DFT results

We ran GW (G0W0 from PBE) on SrPbHf2O6 in Amm2 (-2.4% uniaxial strain along [010]) and found that its theoretical smallest direct gap is 4.548 eV.
When TaVO5 in Cm is calculated with DFT-PBEsol, the theoretical smallest direct gap is 1.806 eV.
When CaCd2P2 (P-3m1) is measured, the band gap is 1.58 eV (powder, photoluminescence). We ran B3LYP on CaCd2P2 in P-3m1 and found that its theoretical smallest direct gap is 2.195 eV.
When norsethite BaMgC2O6 in R-3c (at 16 GPa) is calculated with PBE0@PBE, the theoretical smallest direct gap is 6.975 eV.